DFT (r2SCAN) gives a Pt atom occupying a Pd lattice site (Pt_Pd) in Hf2RuPdBi2 in Fdd2, orthorhombic (site fraction 1/4) an a-axis lattice constant of 9.080 Å, a b-axis lattice constant of 9.096 Å, a c of 12.80 Å, a doped-site bond distance d_avg, averaged over the 8 nearest neighbours of 2.806 Å and an atomic volume change ΔΩ/Ω_0 of 0.142 %.

DFT (PBEsol) gives a Mn atom occupying a vanadium lattice site (Mn_V) (next to 12 Co) in V3Co7 in C2/m, monoclinic (site fraction 1/9) an a-axis lattice constant of 12.67 Å, a b-axis lattice constant of 3.482 Å, a c of 4.921 Å, a doped-site bond distance d_avg, averaged over the 12 nearest neighbours of 2.463 Å and an atomic volume change ΔΩ/Ω_0 of -0.244 %.

DFT (r2SCAN) gives stannite-type Cu2CdGeTe4 an a-axis lattice constant of 6.187 Å and a c of 11.98 Å. In the lab, it shows a = 6.14 Å (tetragonal, XRD).

DFT (r2SCAN) gives Pd2Ga2Al in P-3m1, trigonal an a-axis lattice constant of 4.233 Å, a c of 5.161 Å, a ρ of 7.864 g/cc, a mean NN distance of 2.534 Å and a minimum nearest-neighbour distance of 2.526 Å.

DFT (r2SCAN) gives Si substituting for Ge (4-fold site) in Sr2Ir4InGe3 in C222 (1 in 9) an a-axis lattice constant of 6.059 Å, a b-axis lattice constant of 6.071 Å, a c of 10.56 Å, a doped-site bond distance d_avg, averaged over the 4 nearest neighbours of 2.510 Å and an atomic volume change ΔΩ/Ω_0 of -0.412 %.

DFT (PBEsol) gives an Y atom occupying a Sr lattice site (Y_Sr) in SrLa4 in I4/mmm, tetragonal (site fraction 1/5) an a-axis lattice constant of 3.674 Å, a c of 26.57 Å, a doped-site bond distance d_avg, averaged over the 12 nearest neighbours of 3.762 Å and an atomic volume change ΔΩ/Ω_0 of -2.105 %.

DFT (r2SCAN) gives Hf substituting for Cd in CdSe in Fm-3m (3.7% Hf) an a-axis lattice constant of 5.695 Å, a doped-site bond distance d_avg, averaged over the 6 nearest neighbours of 2.711 Å and an atomic volume change ΔΩ/Ω_0 of 0.488 %.

DFT (r2SCAN) predicts that RuAl2 in I4/mmm, tetragonal has an a-axis lattice constant of 3.123 Å and a c of 8.434 Å.

DFT (r2SCAN) gives TiNb2Si2 in P4/mbm an a-axis lattice constant of 6.667 Å and a c of 3.494 Å.

DFT (r2SCAN) predicts that Pd7B3 in P63mc, hexagonal has an a-axis lattice constant of 7.638 Å and a c of 4.878 Å.

DFT (r2SCAN) gives VO2 in Cmcm, orthorhombic an a-axis lattice constant of 5.610 Å, a b-axis lattice constant of 8.282 Å, a c of 6.091 Å, a ρ of 3.893 g/cc, a mean NN distance of 1.760 Å and a mean V–neighbor distance (4 nearest neighbors) of 1.861 Å. Measurements on VO2 (P21/c) find a density of 4.65 g/cm³ (specific gravity).

DFT (r2SCAN) gives a Pt atom occupying an Ir lattice site (Pt_Ir) (4-fold site) in Mg2TiIr5B2 in P4/mbm, tetragonal (site fraction 1/20) an a-axis lattice constant of 9.468 Å, a c of 2.947 Å, a doped-site bond distance d_avg, averaged over the 4 nearest neighbours of 2.262 Å and an atomic volume change ΔΩ/Ω_0 of 0.237 %.

DFT (PBEsol) predicts that a Fe atom occupying a Mg lattice site (Fe_Mg) (site 2 of 2) in Mg3V2O8 in Cmce, orthorhombic (site fraction 1/6) has an a-axis lattice constant of 6.012 Å, a b-axis lattice constant of 11.44 Å, a c of 8.297 Å, a doped-site bond distance d_avg, averaged over the 6 nearest neighbours of 2.054 Å and an atomic volume change ΔΩ/Ω_0 of -0.425 %.

DFT (r2SCAN) gives Sc3InAl2N6 in Cm an a-axis lattice constant of 13.84 Å, a b-axis lattice constant of 3.102 Å and a c of 6.162 Å.

DFT (PBEsol) predicts that TiTa2Mn3 in P4/mmm has an a-axis lattice constant of 3.002 Å, a c of 8.980 Å, a ρ of 11.79 g/cc, a mean NN distance of 2.592 Å and a mean Ta–neighbor distance (8 nearest neighbors) of 2.603 Å.

DFT (r2SCAN) predicts that Sc2Co3Cu4 in Fmmm, orthorhombic has an a-axis lattice constant of 4.648 Å, a b-axis lattice constant of 8.238 Å, a c of 12.51 Å, a ρ of 7.224 g/cc, a mean NN distance of 2.454 Å and a mean Cu–neighbor distance (13 nearest neighbors) of 2.725 Å.

DFT (r2SCAN) predicts that As substituting for N (next to 2 Ga and 2 In) in InGa4N5 in Imm2 (1 in 15) has an a-axis lattice constant of 3.280 Å, a b-axis lattice constant of 16.72 Å, a c of 4.628 Å, a doped-site bond distance d_avg, averaged over the 4 nearest neighbours of 2.367 Å and an atomic volume change ΔΩ/Ω_0 of 4.680 %.

DFT (r2SCAN) gives Sr2GeO4 in P21/m, monoclinic an a-axis lattice constant of 5.741 Å, a b-axis lattice constant of 5.863 Å and a c of 6.964 Å.

DFT (r2SCAN) gives a Zn atom occupying an Au lattice site (Zn_Au) in Ba2AuCu in Pmc21, orthorhombic (site fraction 1/8) an a-axis lattice constant of 4.682 Å, a b-axis lattice constant of 6.541 Å, a c of 8.647 Å, a doped-site bond distance d_avg, averaged over the 2 nearest neighbours of 2.560 Å and an atomic volume change ΔΩ/Ω_0 of 0.651 %.

DFT (PBEsol) predicts that a slab model of the (100) surface of TiMn2Ga3 (film thickness ca. 8 Å, Miller indices {110} referred to the underlying tetragonal lattice) (remark: doubtful) has an a-axis lattice constant of 3.784 Å, a b-axis lattice constant of 11.36 Å, a mean NN distance of 2.622 Å and a geometric thickness (center to center of the outermost atoms) of 5.954 Å.

DFT (r2SCAN) gives a Zn atom occupying a Ga lattice site (Zn_Ga) in GaAl3BAs5 in R3m, rhombohedral (site fraction 1/4) an a-axis lattice constant of 3.891 Å, a c of 48.14 Å, a doped-site bond distance d_avg, averaged over the 4 nearest neighbours of 2.408 Å and an atomic volume change ΔΩ/Ω_0 of -0.191 %.

r2SCAN+D3(BJ) gives Ta2AgF12 in P-1 an a-axis lattice constant of 4.993 Å, a b-axis lattice constant of 5.446 Å, a c of 8.834 Å, a ρ of 5.486 g/cc, a mean NN distance of 1.925 Å and a mean Ta–neighbor distance (6 nearest neighbors) of 1.922 Å. In experiments on it, a = 9.044, b = 5.596, c = 5.198 Å (diffraction, on the paper's own axes).

DFT (r2SCAN) gives PdNi3N in Cm, monoclinic an a-axis lattice constant of 8.488 Å, a b-axis lattice constant of 5.484 Å and a c of 6.297 Å.

DFT (r2SCAN) gives Ni2Mn3O8 in C2/m an a-axis lattice constant of 9.291 Å, a b-axis lattice constant of 5.661 Å and a c of 4.850 Å.